First-principles data

Li3Y2P3 (R-3m) by r2SCAN => crystal density 3.40 g/cm^3, E_compound − E_competing phases 1 meV per atom, cohesive energy 4.23 eV/atom
matlockite-type calcium fluorochloride by rev-vdW-DF2 => theoretical VBM–CBM gap 5.60 eV
Cs2CaBrCl3 (#63) by HSEsol => magnetic moment per atom 0.00 μB per atom
Ba2MnTiO6 (#166) by r2SCAN+U => spin polarisation of the current along its most favourable direction 0.0 %, maximum altermagnetic spin splitting 0.00 eV, mean altermagnetic spin-splitting energy ⟨ΔE⟩ 0.000 eV
InTaF6 (#225) by r2SCAN => mean atomic volume 25.7 Å3/atom
MoRe2Te4 (#2) by PBE => crystal density 8.92 g/cm^3, cohesive energy 4.70 eV/atom
KScP2O6 (P63/mmc) by DD-r2SCANH => excess of the smallest direct bandgap over the fundamental bandgap at the DD-r2SCANH level 0.19 eV
Ti2HgH2 (#139) by rev-vdW-DF2 => theoretical VBM–CBM gap 0.00 eV
CeMnSi2 (#63) by r2SCAN => mean atomic volume 18.7 Å3/atom; vs experimental value: volume = 18.06 Å³/atom (diffraction)
Si5Te8I2Br2 (P1) by r2SCAN+D4 => E_compound − E_competing phases 31 meV per atom
K3BaFeO3 (#63) by r2SCAN => magnetic moment per atom 0.00 μB per atom
KLuZnSe3 (#63) by r2SCAN+rVV10 => mean atomic volume 25.9 Å3/atom
LiCoNbO4 (#91) by r2SCAN+U => enthalpy of formation -2.42 eV/atom
GdPd2Si (Pnma) by PBE => rigidity modulus 44.8 GPa, modulus of elasticity 120 GPa
TmPdGe2 (#71) by r2SCAN => mean atomic volume 18.9 Å3/atom
Zr2CrPd3 (#164) by PBE => crystal density 8.72 g/cm^3, E_compound − E_competing phases 162 meV per atom, cohesive energy 5.06 eV/atom, DOS at the Fermi level 0.70 per eV per atom